## InAlBSb₃ in Pmn2₁
HSE03 results
calculated E_gap: 0.6 eV

## Na₂MgTiTe₄ in P2/m
HISS results
remark: doubtful
calculated E_gap: 0.6 eV

## AlB₂ in P6/mmm, under uniaxial strain of +2.4% in the [112̄0] direction
DFT-LDA results
calculated E_gap: 0.0 eV

## Sc3AuGa3Si2 in P-62m
r2SCAN-L results
calculated E_gap: 0.0 eV

## Hf2NbGe in P4/mmm
HISS results
calculated E_gap: 0.0 eV

## In₂SnBi₂ in C2/m, (100) biaxial strain, ε = +1%
rev-vdW-DF2 results
calculated E_gap: 0.0 eV

## Ga₆BAs₇ in R3m
revPBE0 results
calculated E_gap: 1.2 eV

## InGa₆P₇ in R3m, (0001) biaxial strain, ε = -2%
hybrid DFT (HSE06) results
calculated E_gap: 1.7 eV

## InAlS2 in Cm
evGW0@r2SCAN results
calculated E_gap: 1.8 eV

## HfZrPd₄ in F4̄3m, constrained to the HfZrNi₄ lattice
HSEsol results
calculated E_gap: 0.0 eV

## SrAuGa₃ in I4mm
hybrid DFT (HSE06) results
calculated E_gap: 0.0 eV

## rhombohedral BN, (0001) biaxial strain, ε = +2%
hybrid DFT (HSE06) results
calculated E_gap: 5.2 eV
measured: unstrained BN (3-layer polytype, R3m): optical gap = 5.95 eV (8 K, micro-photoluminescence)